Computed values

* TlYTe2 (R-3m, No. 166): r2SCAN+rVV10 atomic volume 34.1 Å3/atom
* Rb2TiBr6 (Fm-3m): r2SCAN+rVV10 atomic volume 31.2 Å3/atom
* chalcopyrite CuAlS2 (I-42d): DFT (r2SCAN) atomic volume 18.4 Å3/atom; vs experiment: volume 18.57 Å³/atom (diffraction)
* K2TiBr6 (Fm-3m, No. 225): r2SCAN+rVV10 atomic volume 30.1 Å3/atom
* Ca2SbI (R-3m, No. 166): r2SCAN+rVV10 atomic volume 34.2 Å3/atom
* Sr2BiI (R-3m): r2SCAN+rVV10 atomic volume 40.3 Å3/atom
* Ba2BiCl (R-3m, No. 166): r2SCAN+rVV10 atomic volume 39.5 Å3/atom
* LuInSe2 (R-3m, No. 166): r2SCAN+rVV10 atomic volume 26.9 Å3/atom
* inverse Heusler Mn2CoSi (F-43m, No. 216): DFT (r2SCAN) atomic volume 11.2 Å3/atom